{"formula": "Zn2CdS3", "sg": "#156", "case": "Cu_Cd, 1/4 substitution", "xc": "HSE06 hybrid DFT", "computed HOMO-LUMO gap [eV]": 0.000}
{"formula": "AlB2-type ZrB2", "sg": "#191", "case": "Hf_Zr, 1/8 substitution", "xc": "DFT (PBE)", "energy of substitution [eV]": 0.04}
{"formula": "Mg3P2", "sg": "#164", "expt.": "Mg3P2 (Ia-3): formation enthalpy -464 kJ/mol (298 K)", "xc": "r2SCAN meta-GGA", "remark": "doubtful: it includes the strain energy of another functional's geometry", "enthalpy of formation [eV per atom]": -0.78}
{"formula": "SeS", "sg": "#123", "case": "(001) surface plane, film thickness 16.5 Å", "xc": "PW91", "work function φ [eV]": 5.50}
{"formula": "SnNbS2Se2", "sg": "#156", "case": "Bi_S (next to 3 Nb), 1/8 substitution", "xc": "r²SCAN+rVV10", "density of electronic states g(E) within roughly 0.4 eV on either side of the Fermi level [states/eV per atom]": 0.326}
{"formula": "MoSiC2", "sg": "#156", "case": "(11-20) surface plane, film thickness 4.6 Å", "xc": "DFT (PBEsol)", "density of electronic states g(E) within roughly 0.2 eV on either side of the Fermi level [states/eV per atom]": 0.486}
{"formula": "Hf2NbN3", "sg": "P-3m1", "case": "(10-10) surface, 5.5 Å film", "xc": "DFT (PBE)", "work function φ [eV]": 4.11}
{"formula": "GaInTe2", "sg": "#166", "xc": "DFT (PBEsol)", "density of electronic states g(E) within roughly 0.4 eV on either side of the Fermi level [states/eV per atom]": 0.423}
{"formula": "Ga2AsSb", "sg": "#160", "case": "V_Sb[0] (site 1 of 2), 32 atoms per supercell", "xc": "DFT (PBEsol)", "average displacement of first-nearest-neighbor atoms away from the defect site [Å]": -0.262, "maximum host-atom displacement [Å]": 0.457}
{"formula": "Zn3MgAg2", "sg": "#63", "xc": "r2SCAN meta-GGA", "calculated density [g/cm³]": 7.493, "nearest-neighbor distance averaged over all atoms [Å]": 2.628, "a-axis lattice constant [Å]": 5.093, "cell parameter along the b axis [Å]": 9.403, "lattice constant c [Å]": 8.073, "average distance between Zn and its 6 nearest neighbours [Å]": 2.567}
{"formula": "Ga5P2As3", "sg": "Imm2", "case": "(100) surface, 3.9 Å film", "xc": "DFT-LDA", "ionization potential [eV]": 5.46}
{"formula": "La3SeS2", "sg": "#71", "xc": "DFT (PBE)", "calculated density [g/cm³]": 5.871, "nearest-neighbor distance averaged over all atoms [Å]": 2.941, "a-axis lattice constant [Å]": 4.202, "cell parameter along the b axis [Å]": 5.960, "lattice constant c [Å]": 12.64, "average distance between S and its 6 nearest neighbours [Å]": 2.955}
{"formula": "rhombohedral graphite (C)", "sg": "R-3m", "case": "B substituting for C, 6.25% B", "xc": "rev-vdW-DF2", "a-axis lattice constant [Å]": 2.492, "lattice constant c [Å]": 9.863, "average bond length at the dopant site (3 nearest neighbors) [Å]": 1.477, "lattice volume change on a per-atom basis [%]": 1.552}
{"formula": "VHf2C3", "sg": "#71", "xc": "DFT (PBE)", "remark": "doubtful: it includes the strain energy of another functional's geometry", "enthalpy of mixing ΔH_mix from the Fm-3m end members HfC and VC [meV/atom]": 113.3}
{"formula": "Pd", "sg": "#225", "case": "Zn_Pd, 1/27 substitution", "xc": "r2SCAN meta-GGA", "remark": "doubtful", "density of electronic states g(E) within roughly 0.4 eV on either side of the Fermi level [states/eV per atom]": 1.351}
{"formula": "C2Si", "sg": "#156", "case": "(11-20) surface plane, film thickness 4.4 Å", "xc": "Tersoff (force field)", "surface energy per unit area [J/m2]": 1.65}
{"formula": "AlGaPSb", "sg": "#156", "xc": "DFT (PBE)", "a-axis lattice constant [Å]": 4.124, "lattice constant c [Å]": 6.815}
{"formula": "Pb4SnTe5", "sg": "R-3m", "case": "(11-20) surface, 9.1 Å film", "xc": "DFT (PBEsol)", "E_vac − E_CBM [eV]": 3.97}
{"formula": "Ni3CoSi8", "sg": "#65", "case": "Mn_Ni (site 1 of 2), 1/6 substitution", "xc": "r2SCAN meta-GGA", "remark": "doubtful: it includes the strain energy of another functional's geometry", "energy of substitution [eV]": 0.86}
{"formula": "δ-Ni2Si", "case": "(010) surface plane, film thickness 7.4 Å", "xc": "DFT (PBE)", "remark": "doubtful: it includes the strain energy of another functional's geometry", "surface energy per unit area [J/m2]": 2.05}
{"formula": "YB6", "sg": "Pm-3m", "case": "neutral B vacancy, 28-atom cell, Y-rich", "xc": "MACE-MPA-0 (machine-learned potential)", "defect formation energy [eV]": 1.90}
{"formula": "FeB-type TiSi", "case": "titanium-site vanadium, 12.5% V doping", "xc": "DFT (PBE)", "density of electronic states g(E) within roughly 0.4 eV on either side of the Fermi level [states/eV per atom]": 0.468}
{"formula": "SnSiO4", "sg": "Cmmm", "case": "(010) surface, 16.1 Å film", "xc": "DFT (PBEsol)", "surface energy per unit area [J/m2]": 1.29}
{"formula": "MgSiO3", "sg": "#155", "expt.": "MgSiO3 (Pbca): volume 10.41 Å³/atom (diffraction)", "xc": "DFT (PBE)", "volume [Å³ per atom]": 8.9}